crystal	symmetry	case	functional	remark	result	lab value
Hf4Co2NiPt	Pm	-	r2SCAN	-	lattice constant a 5.188 Å; lattice constant b 4.118 Å; lattice constant c 6.480 Å; density 13.74 g/cm³; mean distance to the nearest neighbour 2.634 Å; β of the conventional cell 108.7 °	-
CaSc2FeO6	R-3	-	SCAN	-	largest spin moment on one atom 1.752 μB	-
Zr5W2	R-3m	-	PBEsol	-	Poisson's ratio (Hill average) 0.362; longitudinal speed of sound in a polycrystal 4.101 km/s; transverse speed of sound in a polycrystal 1.908 km/s; elastic Debye temperature 236.2 K	-
hexagonal NaSrSb	P6₃/mmc	uniaxially strained by -0.5% along [1-100]	rSCAN	-	energy relative to the unstrained cell 0.020 meV/atom; uniaxial stress, positive in tension -0.037 GPa	-
Rh2NiCuAl4	Amm2	at 20 GPa	LDA	-	density of states within about 0.2 eV of the Fermi level 0.352 states/eV per atom	-
HfPd2Cu	I4/mmm	-	TPSS	doubtful: it includes the strain energy of another functional's geometry	formation energy -0.6 eV per atom	-
rhombohedral Pb₂Zn₃S₅	R3m	-	r2SCAN	-	volume 25 Å³ per atom	-
tetragonal PtS	-	-1.5% equibiaxial strain in (001)	PBEsol	-	volume 18 Å³ per atom	unstrained PtS (P42/mmc): volume 18.36 Å³/atom (diffraction)
orthorhombic Y₂SiO₅	Pnma	-	HLE17	-	calculated smallest direct gap 5.444 eV	Y2SiO5 (C2/c): optical gap 6.69 eV (8 K)
orthorhombic CrSCl	Pmmn	-0.5% equibiaxial strain in (001)	rev-vdW-DF2	-	lattice constant a 3.410 Å; lattice constant b 4.705 Å; lattice constant c 7.360 Å; density 3.362 g/cm³; mean distance to the nearest neighbour 2.361 Å; shortest distance from Cl to its first shell of neighbours 2.358 Å	-
monoclinic BaO₆Br₂	C2/c	-	TPSS	doubtful: it includes the strain energy of another functional's geometry	formation energy -0.7 eV per atom	formation enthalpy -752.7 kJ/mol (compiled standard thermochemical table)
trigonal RuCoAg₂Al₆	P3m1	-2.4% equibiaxial strain in (10-10)	r2SCAN	-	lattice constant c 10.12 Å; density 5.811 g/cm³; mean distance to the nearest neighbour 2.453 Å; shortest distance from Al to its first shell of neighbours 2.401 Å; longest distance from Al to its first shell of neighbours 2.842 Å; strain normal to the (10-10) plane 1.900 %	-